Computed values

According to hybrid DFT (HSE06), ZnBe₃Se₄ (P4̄3m) (at p = 5 GPa) has a volume of 17.4 Å³ per atom.
According to PET-OMAD-S (machine-learned potential), ε-InAu₃ has a volume of 17.9 Å³ per atom. As measured, InAu3 (Pmmn) has a volume of 17.98 Å³/atom (diffraction).
According to rev-vdW-DF2, ordered HfTe₀.₅Se₀.₅ (Imma) (remark: doubtful: it includes the strain energy of another functional's geometry) has a formation energy of -0.87 eV per atom.
At the DFT-PBEsol level, SrHfO3 (Cmcm) (+3% biaxial strain in the (001) plane, other dimensions held) shows a lowest optical phonon at the zone centre (negative if imaginary) of 31.34 cm⁻¹, a mean electronic relative permittivity of 4.385 and a long-wavelength refractive index (mean over directions) of 2.094.